First-principles data

Formula; Space group; System; Functional; Remark; Result; measured
ZnHgTe2; #160; +3% biaxial strain in (0001), no Poisson relaxation; Stillinger-Weber (force field); -; "elastic strain energy 19.56 meV per atom; avg. in-plane stress (+ = tension) 3.207 GPa"; -
VTiS4; #164; -; LAK; doubtful: it includes the strain energy of another functional's geometry; formation energy -1.19 eV atom⁻¹; -
MgTeO; #146; -; MACE-MPA-0 (machine-learned potential); -; lowest q = 0 optical phonon frequency ν_opt (minus sign if imaginary) 30.29 cm-1; -
rock-salt SnSe; Fm-3m; -; DFT (PBE); -; volume 27.8 Å^3/atom; volume 27.27 Å³/atom (diffraction)